Calculated properties

Crystal, Space group, System, Method, Remark, Volume [Å³ per atom], expt.
BaSr2Sn3O9, P4/mmm, "(001) biaxial strain, ε = +3%", DFT-PBEsol, -, 14.2, -
La2CdGe, Amm2, -, PET-OMat-S (machine-learned potential), -, 29.5, -
stishovite (SiO2), P42/mnm, -, rSCAN, -, 7.8, volume 7.75 Å³/atom (diffraction)
zinc-blende CuCl, F-43m, uniaxial [001] strain of -1%, MACE-MPA-0 (machine-learned potential), -, 20.0, unstrained CuCl (F-43m): volume 19.90 Å³/atom (diffraction)
FeNi3B2, Fmm2, +3% uniaxial strain along [010], DFT-PBEsol, not the ground state, 8.7, -
wurtzite BeTe, P63mc, "(0001) biaxial strain, ε = +1.5%", vdW-DF-cx, -, 22.8, -
Mg3P, Pm-3m, -, DFT-r2SCAN, -, 18.6, -
KMgNdHg, F-43m, -, PET-OMat-S (machine-learned potential), -, 31.2, -